DFT results

We ran PBEsol on hexagonal SrAl₂O₄ in P6₃22 and found that its calculated band gap is 3.49 eV. In experiments on SrAl2O4 (P21), the band gap is 6.5 eV.
When BiNbO₄ in C2/c is calculated with r2SCAN, the lowest zone-center optical phonon frequency (negative if imaginary) is 68.48 cm^-1, the isotropic average of the lattice thermal conductivity tensor at 300 K is 1.643 W/m·K and the average κ_L at 300 K (isotopically pure) is 1.643 W/m·K.
We ran HSE06 on Sn5CdSe6 in C2/m (on the lattice of Sn5GeSe6) and found that its calculated lowest direct band-gap energy E_dir is 0.345 eV.
We ran AM05 on Ba₂SrNSb in P4/mmm (remark: without LO-TO splitting) and found that its highest Γ-point phonon frequency is 137 cm^-1.
We ran r2SCAN on Sn₉Si in R3m (+2% biaxial strain in the (0001) plane) and found that its a-axis length is 4.660 Å, its unit-cell parameter c is 55.42 Å, its calculated density is 5.240 g/cm³, its mean distance to the closest neighbouring atom is 2.792 Å, its min. Sn–1NN distance is 2.616 Å and its distance from tin to the furthest atom in its first coordination sphere is 2.855 Å.
When In3GaTe4 in Cmcm is calculated with r2SCAN, the atomic volume is 32.9 Å3/atom.
When CrNb₂CN₂ in Immm is calculated with r2SCAN, the calculated band gap is 0.00 eV.
When 4H-SiC (+2.4% uniaxial strain along [11-20]) is calculated with PET-OMAD-S+D3(BJ) (machine-learned potential), the energy relative to the unstrained structure is 7.973 meV/atom and the uniaxial stress σ (positive in tension) is 10.29 GPa.
We ran DD-RSH-CAM on thortveitite (Sc2Si2O7) in C2/m (+1.5% biaxial strain in the (100) plane) and found that its calculated lowest direct band-gap energy E_dir is 8.870 eV.
When Na₂BaSiS₄ in I4̄2m is calculated with PET-OMAD-S+D3(BJ) (machine-learned potential), the elastic constant C11 is 80.10 GPa, the elastic constant C12 is 22.36 GPa, the elastic constant C13 is 23.46 GPa, the elastic constant C33 is 58.76 GPa and the elastic constant C44 is 14.45 GPa.
We ran LDA+U on NaBHfO4 in I-4 and found that its calculated band gap is 4.01 eV.
When ZnCdAl₂Cl₈ in P1 is calculated with HSE06+D3(BJ), the atomic volume is 25.9 Å3/atom.